DFT results

We ran PBEsol on HfTi3Ga2 (space group P-3m1) (remark: without LO-TO splitting) and found that its highest optical phonon frequency at Γ is 280 cm^-1.
When tetragonal Rb2AuF5 (space group P4/mmm) is calculated with r2SCAN (remark: without LO-TO splitting), the highest optical phonon frequency at Γ is 560 cm^-1.
When tetragonal MgLa2SiO6 (space group I4/m) (biaxially strained by -1.2% in the (001) plane) is calculated with PBEsol (remark: without LO-TO splitting), the highest optical phonon frequency at Γ is 774 cm^-1.
When cubic ScNi4Au (space group F-43m) is calculated with r2SCAN (remark: without LO-TO splitting), the highest optical phonon frequency at Γ is 360 cm^-1.
We ran PBEsol on Ga3SbN3As (space group P3m1) (on the lattice of Ga3AlN3As) (remark: doubtful: this method may have relaxed the cell to another structure than the given one; without LO-TO splitting) and found that its highest optical phonon frequency at Γ is 668 cm^-1.
We ran PBEsol on delafossite copper(I) aluminate (space group R-3m) (biaxially strained by +3% in the (10-10) plane) (remark: without LO-TO splitting) and found that its highest optical phonon frequency at Γ is 690 cm^-1. When unstrained CuAlO2 (rhombohedral delafossite, R-3m) is measured, the highest zone-centre phonon is 767.2 cm⁻¹ (Raman spectroscopy).
When monoclinic CsI2 (space group C2/m) ([010]–[100] shear strain: +6.75%) is calculated with HSEsol (remark: without LO-TO splitting), the highest optical phonon frequency at Γ is 171 cm^-1.
We ran PBEsol on tetragonal PtCo3Al4 (space group P4/mmm) (remark: without LO-TO splitting) and found that its highest optical phonon frequency at Γ is 406 cm^-1.
When monoclinic Mg2BrI3 (space group Pm) (-1.5% uniaxial deformation along [010]) is calculated with MACE-MPA-0+D3(BJ) (machine-learned potential) (remark: without LO-TO splitting), the highest optical phonon frequency at Γ is 278 cm^-1.
When trigonal elemental selenium (space group P3_121) ([0001]–[1-100] shear strain: +3.38%) is calculated with rev-vdW-DF2 (remark: without LO-TO splitting), the highest optical phonon frequency at Γ is 208 cm^-1. In experiments on unstrained Se (chain-structured selenium, P3121), the highest zone-centre phonon is 236 cm⁻¹ (powder, Raman spectroscopy).
We ran rev-vdW-DF2 on r-BS (space group R-3m) (remark: without LO-TO splitting) and found that its highest optical phonon frequency at Γ is 1031 cm^-1. In experiments on it, the highest zone-centre phonon is 1047 cm⁻¹ (rhombohedral, gamma-GaS type, powder, 300 K, Raman spectroscopy).
When monoclinic Hg3As2I2 (space group C2/m) is calculated with rVV10 (remark: without LO-TO splitting), the highest optical phonon frequency at Γ is 210 cm^-1.
When V2Fe (space group P-3m1) (at 5 GPa) is calculated with HISS (remark: without LO-TO splitting), the highest optical phonon frequency at Γ is 345 cm^-1.
When hexagonal Ba2PtCuSb2 (space group P-6m2) is calculated with PET-OMAD-S (machine-learned potential) (remark: without LO-TO splitting), the highest optical phonon frequency at Γ is 181 cm^-1.
We ran PBEsol on tetragonal Ba3In2O5Se (space group P4/mmm) (remark: without LO-TO splitting) and found that its highest optical phonon frequency at Γ is 674 cm^-1.
When HfAuGa (space group F-43m) is calculated with WC (remark: without LO-TO splitting), the highest optical phonon frequency at Γ is 174 cm^-1.
When rhombohedral RbCs4AuP2 (space group R-3m) is calculated with PBEsol (remark: without LO-TO splitting), the highest optical phonon frequency at Γ is 295 cm^-1.
We ran PBEsol on AgRu7 (space group P4/mmm) (remark: without LO-TO splitting) and found that its highest optical phonon frequency at Γ is 245 cm^-1.
We ran r2SCAN on anti-ThCr2Si2-type La2BiO2 (biaxially strained by -0.8% in the (001) plane) (remark: without LO-TO splitting) and found that its highest optical phonon frequency at Γ is 441 cm^-1.
When TiSn2Se6 (space group C2/m) (on the lattice of HfSn2Se6) is calculated with r²SCAN+D3(BJ) (remark: without LO-TO splitting), the highest optical phonon frequency at Γ is 261 cm^-1.
We ran PBEsol on PbAl4Sb4S (space group R3m) (on the lattice of CdAl4Sb4S) (remark: without LO-TO splitting) and found that its highest optical phonon frequency at Γ is 449 cm^-1.
When monoclinic LuSbI6 (space group C2) is calculated with SevenNet-0+D3(BJ) (machine-learned potential) (remark: without LO-TO splitting), the highest optical phonon frequency at Γ is 125 cm^-1.
When hexagonal Zr3Ti3Ge2Si (space group P-62m) is calculated with PET-OMat-S (machine-learned potential) (remark: without LO-TO splitting), the highest optical phonon frequency at Γ is 429 cm^-1.
We ran PET-OMat-S (machine-learned potential) on tetragonal YInGa2N4 (space group I-4) (remark: without LO-TO splitting) and found that its highest optical phonon frequency at Γ is 593 cm^-1.